{"compound": "(001) Nb2HfO6 surface", "space_group": "No. 136", "system": "4.5 Å film", "method": "PBEsol", "average nearest-neighbor distance ⟨dNN⟩ [angstrom]": 1.927, "slab thickness between the outermost nuclei [angstrom]": 2.926, "smallest interatomic separation [angstrom]": 1.909}
{"compound": "Mg3ZnSn2Si2O12", "space_group": "No. 146", "method": "PBEsol", "formation enthalpy [eV per atom]": -2.4}
{"compound": "(010) Li2RuSb2 surface", "space_group": "No. 63", "system": "7.0 Å film", "method": "LDA", "surface energy per unit area [J/m^2]": 0.2}
{"compound": "(100) Hf2N2O surface", "space_group": "No. 12", "system": "4.4 Å film", "method": "PBEsol", "remark": "doubtful", "computed Eg [eV]": 1.6}
{"compound": "ordered Mg0.75Cd0.25S", "space_group": "No. 160", "system": "Cu_Cd, under -1.5% of biaxial strain in the (111) plane, 1 in 4", "method": "PBEsol", "remark": "doubtful", "net spin magnetisation per cell [μB]": 0.999}
{"compound": "MgZnO2", "space_group": "P3m1", "system": "(11-20) surface, 8.2 Å film", "method": "PBE", "E_vac − E_VBM [eV]": 5.8}
{"compound": "delta′-NbN", "space_group": "P63/mmc", "system": "C substituting for N, 1 in 18", "method": "PBEsol", "substitutional energy [eV]": 1.4}
{"compound": "3R-molybdenum disulfide", "space_group": "No. 160", "method": "GW (G0W0 from PBE)", "computed Eg [eV]": 1.2}
{"compound": "(10-10) hexagonal cadmium telluride surface", "system": "4.0 Å film", "method": "HSE06", "electron affinity χ [eV]": 3.4, "experiment": "CdTe (F-43m): electron affinity = 4.28 eV"}
{"compound": "BiSbSeTe2", "space_group": "No. 160", "system": "sheet, 2 layers", "method": "r2SCAN+D3(BJ)", "remark": "doubtful: differences from other cells or methods may come from unequal k-meshes, smearings or other settings", "electron effective mass m* [m0]": 0.10}
{"compound": "(110) L21 Ni2MnSn surface", "system": "8.6 Å film", "method": "LDA", "magnetic moment [μB per atom]": 1.1}
{"compound": "YCI", "space_group": "No. 12", "method": "LDA", "electronic density of states near the Fermi level (within about 0.2 eV) [states/eV per atom]": 0.285}
{"compound": "YIn3", "system": "(111) film, about 10 Å thick", "method": "PBE", "work function φ [eV]": 4.0}
{"compound": "HfTiB2", "space_group": "Pmn21", "system": "(100) surface, 7.8 Å film", "method": "PBEsol", "average nearest-neighbor distance ⟨dNN⟩ [angstrom]": 2.061, "slab thickness between the outermost nuclei [angstrom]": 6.450, "smallest interatomic separation [angstrom]": 1.734}
{"compound": "Ti3CN2", "space_group": "No. 164", "system": "neutral V_Ti (next to 3 C and 3 N), 24-atom cell", "method": "PBEsol", "electronic density of states near the Fermi level (within about 0.4 eV) [states/eV per atom]": 0.251}
{"compound": "MoSeTe", "system": "sheet", "method": "HSE06@PBE", "remark": "doubtful", "E_vac − E_VBM [eV]": 5.1}